DFT results

compound  space group  system  method  remark  result  lab value
orthorhombic Cs₂HfO₃  Cmcm  -  G0W0 with spin-orbit coupling  -  theoretical band gap Eg 6.18 eV  -
rhombohedral NOZr₆  R32  -  r2SCAN  -  bulk elastic modulus 139 GPa  -
TiSi6(BH4)4F24  R3  -  r2SCAN+rVV10  -  mass per unit volume 1.86 g/cm3; energy above the convex hull of competing phases 39 meV/atom; atomization energy per atom 4.32 eV per atom  -
trigonal HS₂Sc  P3m1  -  HSE06  -  theoretical minimum vertical gap between the valence and conduction bands 3.83 eV  -
rhombohedral GeSSnTe  R3m  -  HSE06  -  theoretical band gap Eg 0.67 eV  -
monoclinic Fe₇InS₃₂Sc₁₅Sr  Cm  -  r2SCAN  -  mean atomic volume 21.2 Å^3/atom  -
monoclinic H₂O₄SiZn  P2/c  -  r2SCAN+D4  -  mean atomic volume 9.9 Å^3/atom  -
rhombohedral N₃₂Si₁₅Tc  R3̄  -  PBE0  -  mass per unit volume 4.54 g/cm3  -
monoclinic rubidium niobate  P2/c  -  HSE06  -  theoretical minimum vertical gap between the valence and conduction bands 5.13 eV  -
monoclinic Cs₈H₈OS₄Se₃  Pm  without spin polarization  r2SCAN+rVV10  -  mass per unit volume 3.92 g/cm3; atomization energy per atom 2.99 eV per atom  -
cubic silver arsenate  P4̄3n  -  HSE06  -  theoretical band gap Eg 1.32 eV  band gap = 1.6 eV (powder)
V3AuC2  P63/mmc  -  r2SCAN  -  formation energy from the elements -0.48 eV per atom  -
triclinic Bi₂Cr₅O₁₈  P1  -  r2SCAN+rVV10  -  formation energy from the elements -1.67 eV per atom  -
tetragonal In₂NNi₄Pt₂  P4/mmm  (111) face, without spin polarization  r2SCAN  -  vacuum work function 4.67 eV  -
monoclinic Nb₅S₁₂Zn  P2/c  (001) face  r2SCAN+rVV10  -  vacuum work function 6.17 eV  -
triclinic Bi₁₁CGdO₃₀S₅  P1  -  HSE06  -  theoretical band gap Eg 3.77 eV  -
orthorhombic Ni₄ScSi  Cccm  (001) face, without spin polarization  r2SCAN  -  specific surface energy 2.15 J/m2  -
rhombohedral Ni₂Pd₄Sb₂Zn₅  R3̄m  (0001) face, slab: large  r2SCAN  -  r²SCAN adsorption energy of H 0.25 eV; r²SCAN adsorption energy of CO -0.50 eV; atomic hydrogen adsorption energy minus CO adsorption energy from the r²SCAN meta-GGA 0.76 eV  -
rhombohedral LuRu₄Sc₂W  R3̄m  -  r2SCAN  -  mean atomic volume 16.3 Å^3/atom  -
Ca2NBr  R-3m  -  HSE06  -  theoretical band gap Eg 3.55 eV  -
monoclinic HN₃₆Ta₃₆  Pm  without spin polarization  r2SCAN  -  formation energy from the elements -1.30 eV per atom  -
tetragonal Al₃P₄S₁₆Tl  P4̄  (110) face  r2SCAN+rVV10  -  semilocal ionisation potential IP = E_vac − EV 6.83 eV; electron affinity χ from a semilocal functional 4.83 eV  -
NaVN2  R32  -  HSE06  -  theoretical minimum vertical gap between the valence and conduction bands 1.76 eV  -
orthorhombic ILaTe  Pnma  -  r2SCAN+rVV10  -  mean atomic volume 35.1 Å^3/atom  -
tetragonal Al₂Ge₂ReW  P4mm  (111) face  LDA  -  specific surface energy 2.38 J/m2  -
Mg31SnTe24S8  Cmm2  -  HSEsol  -  net magnetic moment μ 0.00 μB per atom  -
orthorhombic CoS₃Sb  Pnma  -  r2SCAN  -  mass per unit volume 4.87 g/cm3; energy above the convex hull of competing phases 36 meV/atom; atomization energy per atom 3.60 eV per atom  -
BaSrPt2O6  Pmmn  -  r2SCAN  -  net magnetic moment μ 0.00 μB per atom  -
B20 GaPt  -  (100) face  r2SCAN  -  specific surface energy 1.15 J/m2  -
Na2Ba3Sr3Ca2B6N12  R-3m  -  an estimate of Ce³⁺'s light (PBEsol ΔSCF and a learned potential's force constants, scaled to measurement)  -  estimated Ce³⁺ 5d→4f emission energy 2.41 eV  -
monoclinic AgMg₈Ni₁₅O₂₄  Cm  -  r2SCAN+U  the magnetic order is undecided  maximum local magnetic moment 1.67 μ_B; magnetic polarization J 0.03 T; E(lowest non-FM order) − E(FM) -71 meV per magnetic atom  -
monoclinic LiMnPd₁₄S₁₆  Cm  -  r2SCAN  the magnetic order is undecided  net magnetic moment μ 0.13 μB per atom  -